With PBE, we obtain for CuPt-ordered InGaSb2 (R3m) (-2.4% biaxial strain in the (0001) plane, other dimensions held) a computed VBM–CBM gap of 0.00 eV. In experiments on unstrained Ga0.5In0.5Sb (alloy, F-43m), the band gap is 0.34 eV. Calculations on Al4GaP4As (R3m) (at 8 GPa) with HSE06+D3(BJ) yield a computed VBM–CBM gap of 1.91 eV. With PBEsol, we obtain for InNbO4 (P-4m2) a unit-cell parameter a of 3.504 angstrom, a cell length c of 5.449 angstrom, a mass density of 6.742 g/cm^3 and a mean nearest-neighbor separation of 2.019 angstrom. Calculations on Er5CoSn3 (P63/mcm) with PBE yield a volume per atom of 25.4 Å³/atom. With PBE+U, we obtain for Li2MnSnO4 (Imma) a volume per atom of 10.8 Å³/atom. With PBE+D3(BJ), we obtain for SnVSe4 (P3m1) a volume per atom of 22.6 Å³/atom. With revPBE, we obtain for zinc-blende GaSb (F-43m) (+2.4% biaxial strain in the (110) plane) a computed VBM–CBM gap of 0.00 eV. Measurements on unstrained GaSb (zincblende, F-43m) find a band gap of 0.81 eV (4 K). Calculations on a 2D form of MoTiHfS6 with PBEsol yield a work function Φ of 5.70 eV. With PBE+D3(BJ), we obtain for BiSb3S2Te4 (R3m) (-2.4% biaxial strain in the (001) plane) a unit-cell parameter a of 4.080 angstrom, a cell length c of 59.18 angstrom, a mass density of 6.708 g/cm^3, a mean nearest-neighbor separation of 2.898 angstrom, a shortest S–neighbor distance in the first coordination shell of 2.700 angstrom and a longest S bond length in the first coordination shell of 2.755 angstrom. Calculations on spinel Ga2CdO4 (Fd-3m) (+1% biaxial (001) strain at constant perpendicular cell length) with PBEsol yield a static dielectric constant of 12.2. Calculations on Si2C3 (R3m) (at 3 GPa) with PBEsol yield a unit-cell parameter a of 2.791 angstrom, a cell length c of 40.88 angstrom, a mass density of 3.331 g/cm^3, a mean nearest-neighbor separation of 1.730 angstrom, a shortest Si–neighbor distance in the first coordination shell of 1.765 angstrom and a longest Si bond length in the first coordination shell of 1.947 angstrom. Calculations on ZnMg3O4 (C2/m) (+1.5% biaxial (001) strain at constant perpendicular cell length) with rigid-ion Morse (force field) (remark: without LO-TO splitting) yield a maximum zone-center phonon frequency (no LO-TO splitting) of 669 1/cm.